Calculated properties

## half-Heusler YbPdSb
r2SCAN meta-GGA results
average volume per atom: 23.7 Å3/atom
expt.: volume 22.42 Å³/atom (diffraction)

## NbVRu3Ge2 [R3m], 1 + 1 superlattice
HSE06 hybrid DFT results
computed band gap: 0.69 eV